tetragonal EuRu2GaAs [I4mm]; MACE-MPA-0 (machine-learned potential); c44 44.10 GPa
orthorhombic VAsP [Pnma]; DFT (PBE); cell volume per atom 14.4 Å^3/atom
tetragonal EuFe4Pt4Al4 [I4/mmm]; PBE+U; a-axis length 9.143 Å; cell length c 4.915 Å
Al3NPAs [P3m1], -1.5% uniaxial strain along [0001]; HSE03; theoretical E_gap 0.00 eV
orthorhombic AgCu2Al [Imm2], uniaxially strained by -2.4% along [001]; EAM (force field); strain energy per atom 1.023 meV/atom; uniaxial normal stress (compression negative) -0.876 GPa
rhombohedral PbSnPBi [R3m]; AM05; theoretical E_gap 0.00 eV
Ge2Sb2Se2Te3 [Cm], +3% biaxial strain in the (001) plane; DFT (PBEsol) (remark: doubtful: the gap is so narrow that the bands may be crossed or inverted); theoretical E_gap 0.05 eV
orthorhombic Cs2HgTe2 [Pbam]; DFT (PBEsol); ΔH_f -0.75 eV per atom
tetragonal titanium hydride, +1.6% isotropic strain within the (001) plane; DFT (r2SCAN); min. optical phonon freq. at Γ (imag. as negative) 1045 1/cm
wurtzite indium phosphide; PET-OMat-S (machine-learned potential); ΔH_f -0.23 eV per atom [measured: InP (F-43m): formation enthalpy = -88.7 kJ/mol, or -0.46 eV/atom (298 K)]
Mg3PdNi8 [P-4m2]; DFT (PBEsol); electronic DOS in a window of about ±0.4 eV centered on the Fermi energy 0.981 states/eV per atom
orthorhombic SnSiO4 [Pmmm]; DFT (PBE); a-axis length 2.972 Å; b lattice parameter 6.431 Å; cell length c 6.551 Å; ρ_calc 5.591 g cm⁻³; mean nearest-neighbour (NN) spacing 1.895 Å; distance from tin to the closest atom in its first coordination shell 1.975 Å
chloromagnesite (magnesium chloride), at 4 gigapascals; PBE+D3(BJ); cell volume per atom 19.6 Å^3/atom [measured: MgCl2 (R-3m) at ambient pressure: volume = 21.88 Å³/atom (diffraction)]
HfSiC2 [P63mc]; DFT (PBE); electron effective mass m* 0.52 m₀
cubic CuGaSi [F-43m], lattice fixed to that of AgGaSi; DFT (PBE); mean nearest-neighbour (NN) spacing 2.652 Å; average of the 4 shortest interatomic distances from the Cu site 2.652 Å
hexagonal TaNbN2 [P-6m2]; DFT (LDA); a-axis length 2.917 Å; cell length c 5.702 Å; ρ_calc 11.93 g cm⁻³; mean nearest-neighbour (NN) spacing 2.204 Å; distance from niobium to the closest atom in its first coordination shell 2.210 Å; longest center-to-vertex distance in the Nb coordination polyhedron 2.210 Å